Simulation summary

At the rev-vdW-DF2 level, BeGeCTe (R3m) shows a volumetric mass density of 5.488 g/cm³, a mean nearest-neighbour distance of 2.031 Å, a lattice parameter along the a axis of 3.148 Å, a c-axis length of 23.40 Å and a mean distance between the Ge site and its first-shell neighbors of 1.915 Å.
At the PBE level, KV2O5 (Pmmn) (remark: doubtful: it includes the strain energy of another functional's geometry) shows a ΔEf of -2.37 eV/atom.
At the PBEsol level, In2Ga3P5 (R3m) (under an applied pressure of 2 GPa) shows a volumetric change of -2.469 %.
According to PBE+D3(BJ), VSnS4 (P-3m1) (uniaxial [1-100] strain of -0.5%) (remark: doubtful) has a mean density of states in a window of roughly ±0.2 eV centred on EF of 0.291 states/eV per atom and a spin polarization P close to the Fermi level of 91.21 %.
At the WC level, Co3NiSi8 (Pm-3m) shows a mean density of states in a window of roughly ±0.4 eV centred on EF of 0.304 states/eV per atom.
Measurements on K0.5Na0.5NbO3 (alloy, Amm2) find a density of 4.46 g/cm³ (hot-pressed, dense ceramic). According to PBE, KNaNb2O6 (R3m) has a lattice parameter along the a axis of 5.673 Å, a c-axis length of 14.02 Å, a volumetric mass density of 4.385 g/cm³, a mean nearest-neighbour distance of 2.034 Å, a shortest bond length from Na to its first coordination sphere of 2.551 Å and a longest Na bond length in the first coordination shell of 2.551 Å.
Experiment gives Ge (Fd-3m) a volume of 22.63 Å³/atom (diffraction). According to GFN1-xTB (tight binding), Ge-II has a volume per atom of 19.2 Å³ per atom.
At the MACE-MPA-0 (machine-learned potential) level, AlInO3 (R3c) (uniaxial [11-20] strain of -1.5%) shows a lowest zone-center optical phonon frequency (negative if imaginary) of 140.6 cm^-1.
Experiment gives unstrained GaAs (F-43m) a highest zone-centre phonon of 269.1 cm⁻¹ (polycrystal, 295 K, micro-Raman). At the GFN1-xTB (tight binding) level, zinc-blende GaAs (F-43m) (+1% uniaxial strain along [111]) (remark: without LO-TO splitting) shows a highest optical phonon frequency at Γ of 212 cm^-1.
At the PET-OMAD-S (machine-learned potential) level, Si5Ge3Sn2 (R3m) (at 2 GPa) shows a volume per atom of 22.6 Å³ per atom.
According to PBEsol, Pb3HfTi2O9 (P4/mmm) has an effective mass of electrons of 0.71 m_e.
In experiments on SnTe (Fm-3m), the volume is 31.45 Å³/atom (diffraction). According to rev-vdW-DF2, SnTe (Cmcm) has a volume per atom of 31.9 Å³ per atom.
At the optB86b-vdW level, L11 PtCu (+2% axial strain along [0001] at fixed cross-section) shows a mean density of states in a window of roughly ±0.2 eV centred on EF of 0.430 states/eV per atom and a mean carrier speed at the Fermi energy of 7.458 10⁵ m/s.
At the PBE level, beta-cristobalite SiO2 (Fd-3m) (uniaxial [001] strain of -2.4%) shows a strain-induced change in total energy of 2.490 meV atom⁻¹ and a uniaxial stress σ (positive in tension) of -1.807 GPa.
At the PBEsol level, Lu2Pt8GaSb (R3m) (under an applied pressure of 10 GPa) (remark: doubtful: the average over energy may be far from the value at the Fermi level itself, and can even change the other way) shows a mean density of states in a window of roughly ±0.4 eV centred on EF of 0.432 states/eV per atom.
At the PBEsol level, PtNi3Ga4 (R3) ((0001) biaxial strain, ε = +0.5%) shows a mean density of states in a window of roughly ±0.2 eV centred on EF of 0.328 states/eV per atom.
As measured, unstrained Mg2OsH6 (K2PtCl6 type, Fm-3m) has a = 6.683 Å (powder, X-ray and neutron diffraction). According to PBEsol, Mg2OsH6 (Fm-3m) ((111) biaxial strain, ε = +1.5%) has a lattice parameter along the a axis of 6.661 Å, a volumetric mass density of 5.505 g/cm³, a mean nearest-neighbour distance of 1.839 Å, a shortest bond length from Mg to its first coordination sphere of 2.336 Å, a longest Mg bond length in the first coordination shell of 2.373 Å and a strain along the (111) plane normal of -0.820 %.
According to PBE, V2RhPd2Ga (P-3m1) has a net spin moment of 0.00 μB per atom.
At the PBEsol level, ScTaO4 (Cmc21) (remark: doubtful) shows a directionally averaged hole effective mass (harmonic mean) of 1.429 m_e.
As measured, BaSrTi2O6 (alloy, Pm-3m) has a smallest direct gap of 3.96 eV (film, optical transmittance). At the WC level, BaSrTi2O6 (Fm-3m) shows a theoretical minimum direct band gap of 1.766 eV.
According to PBE, BaSrF2Cl2 (Imma) (uniaxial [010] strain of -0.5%) has an effective mass of electrons of 0.59 m_e.
At the vdW-DF-C09 level, CaAgGe (P-62m) shows a volume per atom of 20.9 Å³ per atom.
As measured, ZrTiO4 (orthorhombic, Pbcn) has a density of 5.15 g/cm³ (theoretical density from unit cell). At the PBE level, ZrTiO4 (P-4m2) shows a lattice parameter along the a axis of 3.516 Å, a c-axis length of 5.273 Å, a volumetric mass density of 5.173 g/cm³ and a mean nearest-neighbour distance of 1.992 Å.
According to PBEsol, Y2ScInN4 (Pmmm) has a theoretical bandgap energy of 0.60 eV.
According to revTPSS, TiHf2NbSi8 (Pmm2) (lattice parameters set to TiTa2NbSi8 values) has a mean density of states in a window of roughly ±0.4 eV centred on EF of 0.321 states/eV per atom.
At the PBEsol level, Ge5Sn (I-4m2) (uniaxial [001] strain of +1.5%) shows a mean transverse strain ε_trans of -0.428 %.
At the PBE+D4 level, a 2D sheet of Ga3Se2S (in-plane strain: +3%, biaxial) shows a theoretical minimum direct band gap of 1.454 eV.
According to PBE, Lu2GaAlO6 (R3) has an isotropic shear modulus μ (Hill approximation) of 76.93 GPa, an aggregate Young's modulus Y (VRH) of 195.9 GPa, a C11 of 314.8 GPa, a C12 of 150.0 GPa and a C13 of 72.44 GPa.
At the HSE06 level, SrAl2TiO6 (I-42m) shows a theoretical bandgap energy of 2.83 eV.
At the HSE03 level, Cd4SeTe3 (P-4m2) shows a theoretical bandgap energy of 1.28 eV.
According to r²SCAN, Co2Pd3Si10 (I4/mmm) ((001) biaxial strain, ε = +0.8%) has a mean density of states in a window of roughly ±0.4 eV centred on EF of 0.233 states/eV per atom, a strain-induced change in total energy of 0.456 meV atom⁻¹ and a half-trace of the in-plane stress tensor (compression negative) of 0.807 GPa.
According to PBEsol, HgZn4S5 (R3m) (under +2.4% shear between [0001] and [11-20]) has a mean nearest-neighbour distance of 2.336 Å, a shortest bond length from S to its first coordination sphere of 2.304 Å and a longest S bond length in the first coordination shell of 2.503 Å.